With DFT (PBEsol), we obtain for tetragonal HfNb2Al (space group P4/mmm, tetragonal) a density of states N(E) averaged over approximately E_F ± 0.2 eV of 0.940 states/eV per atom, an avg. Fermi velocity v_F of 3.108 10⁵ m/s, an isotropic shear modulus μ (Hill approximation) of 60.43 GPa, a VRH Young's modulus of 158.6 GPa, a second-order elastic constant C11 of 187.3 GPa and a second-order elastic constant C12 of 142.9 GPa. Calculations on cubic Co3MgC (space group Pm-3m, cubic) (in the Co3ZnC lattice) with DFT (r2SCAN) yield a density of states N(E) averaged over approximately E_F ± 0.2 eV of 1.087 states/eV per atom and a spin polarization near the Fermi level of -72.82 %. With BEEF-vdW, we obtain for tetragonal HfZrCu (space group P4/mmm, tetragonal) (in the HfTiCu lattice) a density of states N(E) averaged over approximately E_F ± 0.2 eV of 0.534 states/eV per atom. Calculations on L12 TiAl3 (space group Pm-3m) with DFT (PBEsol) yield a density of states N(E) averaged over approximately E_F ± 0.2 eV of 0.599 states/eV per atom, an avg. Fermi velocity v_F of 5.058 10⁵ m/s, a Drude plasma energy ħω_p averaged over directions of 5.988 eV and a directionally averaged resistivity–mean free path product of 9.101 10⁻¹⁶ Ω m². With DFT (PBEsol), we obtain for hexagonal ScTi5 (space group P-62m, hexagonal) a density of states N(E) averaged over approximately E_F ± 0.2 eV of 1.004 states/eV per atom, an isotropic shear modulus μ (Hill approximation) of 48.65 GPa, a VRH Young's modulus of 126.3 GPa, a second-order elastic constant C11 of 169.3 GPa, a second-order elastic constant C12 of 70.31 GPa and a second-order elastic constant C13 of 69.32 GPa. Calculations on LaCo2Ge2 (space group I4/mmm) with SOGGA yield a density of states N(E) averaged over approximately E_F ± 0.2 eV of 0.880 states/eV per atom. Calculations on TaV5 (space group Cmmm) with hybrid DFT (HSE06) yield a density of states N(E) averaged over approximately E_F ± 0.2 eV of 1.179 states/eV per atom. Calculations on La3AlS (space group Pm-3m) (on the lattice of La3ScS) with DFT-LDA yield a density of states N(E) averaged over approximately E_F ± 0.2 eV of 0.651 states/eV per atom. Calculations on Cu3NCl2I (space group Pm) with AM05 yield a density of states N(E) averaged over approximately E_F ± 0.2 eV of 0.772 states/eV per atom, a spin polarization near the Fermi level of -6.53 % and a maximum site-projected spin moment of 0.255 Bohr magnetons. Calculations on hexagonal Fe3Pt3Sb2As (space group P-6, hexagonal) with MS0 yield a density of states N(E) averaged over approximately E_F ± 0.2 eV of 0.466 states/eV per atom, a spin polarization near the Fermi level of -3.01 % and a maximum site-projected spin moment of 2.751 Bohr magnetons. Calculations on trigonal PdIr2Si2 (space group P-3m1, trigonal) with DFT (r2SCAN) yield a density of states N(E) averaged over approximately E_F ± 0.2 eV of 0.521 states/eV per atom, a Drude plasma energy ħω_p averaged over directions of 5.169 eV, a basal-plane Drude plasma energy ħω_p of 5.252 eV, an intraband plasma frequency ω_p (E ∥ c) of 5.001 eV, a directionally averaged resistivity–mean free path product of 12.01 10⁻¹⁶ Ω m² and a ρλ figure of merit for basal-plane transport of 10.76 10⁻¹⁶ Ω m². With r2SCAN+D3(BJ), we obtain for rhombohedral SiSTe (space group R-3m, rhombohedral) ((0001) plane strained biaxially by +0.75%) a density of states N(E) averaged over approximately E_F ± 0.2 eV of 0.320 states/eV per atom, an E_strain of 1.298 meV per atom and a mean in-plane stress (negative in compression) of 1.262 GPa. With DFT (r2SCAN), we obtain for rhombohedral BaPdInGa (space group R3m, rhombohedral) a density of states N(E) averaged over approximately E_F ± 0.2 eV of 0.707 states/eV per atom and an avg. Fermi velocity v_F of 4.350 10⁵ m/s. With DFT (PBEsol), we obtain for NiAu (space group P4/nmm) a density of states N(E) averaged over approximately E_F ± 0.2 eV of 1.067 states/eV per atom, an avg. Fermi velocity v_F of 2.356 10⁵ m/s, a spin polarization near the Fermi level of -63.67 % and a maximum site-projected spin moment of 0.527 Bohr magnetons. With DFT (r2SCAN), we obtain for TaTiGe2Si2 (space group C2) (on the lattice of ZrTiGe2Si2) a density of states N(E) averaged over approximately E_F ± 0.2 eV of 0.327 states/eV per atom, a Drude plasma energy ħω_p averaged over directions of 4.395 eV and a directionally averaged resistivity–mean free path product of 17.38 10⁻¹⁶ Ω m². With SG4, we obtain for tetragonal SrPdP (space group I41md, tetragonal) (-0.5% [100] uniaxial strain) a density of states N(E) averaged over approximately E_F ± 0.2 eV of 0.423 states/eV per atom, an E_strain of 0.176 meV per atom and a uniaxial stress (tension positive) of -0.473 GPa. Calculations on cubic VRu2Cd (space group Fm-3m, cubic) (at a pressure of 10 GPa) with SCAN+rVV10 yield a density of states N(E) averaged over approximately E_F ± 0.2 eV of 0.941 states/eV per atom and an avg. Fermi velocity v_F of 2.904 10⁵ m/s. With SOGGA11, we obtain for hexagonal Pd2Ge (space group P-62m, hexagonal) (+3% biaxial strain in (0001), no Poisson relaxation) a density of states N(E) averaged over approximately E_F ± 0.2 eV of 0.276 states/eV per atom, an E_strain of 25.09 meV per atom and a mean in-plane stress (negative in compression) of 8.379 GPa. With DFT-LDA, we obtain for YNiGe2 (space group Amm2) a density of states N(E) averaged over approximately E_F ± 0.2 eV of 0.507 states/eV per atom and an avg. Fermi velocity v_F of 3.526 10⁵ m/s. Measurements on unstrained NiSi2 (Fm-3m) find a plasma energy of 4.6 eV. With DFT (PBEsol), we obtain for cubic NiSi2 (nickel disilicide) (space group Fm-3m, cubic) ((110) plane strained biaxially by -0.75%) a density of states N(E) averaged over approximately E_F ± 0.2 eV of 0.297 states/eV per atom, an avg. Fermi velocity v_F of 6.431 10⁵ m/s, a Drude plasma energy ħω_p averaged over directions of 5.485 eV, a directionally averaged resistivity–mean free path product of 13.06 10⁻¹⁶ Ω m², an E_strain of 1.110 meV per atom and a mean in-plane stress (negative in compression) of -1.938 GPa. Calculations on tetragonal Pt (platinum) (space group I4/mmm, tetragonal) with HISS yield a density of states N(E) averaged over approximately E_F ± 0.2 eV of 0.810 states/eV per atom and an avg. Fermi velocity v_F of 8.733 10⁵ m/s. With r2SCAN+rVV10, we obtain for TiMoNi (space group I4mm) a density of states N(E) averaged over approximately E_F ± 0.2 eV of 0.923 states/eV per atom, an avg. Fermi velocity v_F of 2.737 10⁵ m/s, a Drude plasma energy ħω_p averaged over directions of 4.137 eV, a basal-plane Drude plasma energy ħω_p of 4.151 eV, an intraband plasma frequency ω_p (E ∥ c) of 4.110 eV and a directionally averaged resistivity–mean free path product of 11.64 10⁻¹⁶ Ω m². Calculations on tetragonal Y2TiNbGe2 (space group P-4m2, tetragonal) with BEEF-vdW yield a density of states N(E) averaged over approximately E_F ± 0.2 eV of 0.985 states/eV per atom and a maximum site-projected spin moment of 0.000 Bohr magnetons. Calculations on cubic Mg2NiIr (space group Fm-3m, cubic) with DFT (PBEsol) yield a density of states N(E) averaged over approximately E_F ± 0.2 eV of 0.413 states/eV per atom, an avg. Fermi velocity v_F of 6.343 10⁵ m/s, an isotropic shear modulus μ (Hill approximation) of 57.94 GPa, a VRH Young's modulus of 150.9 GPa, a second-order elastic constant C11 of 164.1 GPa and a second-order elastic constant C12 of 108.5 GPa.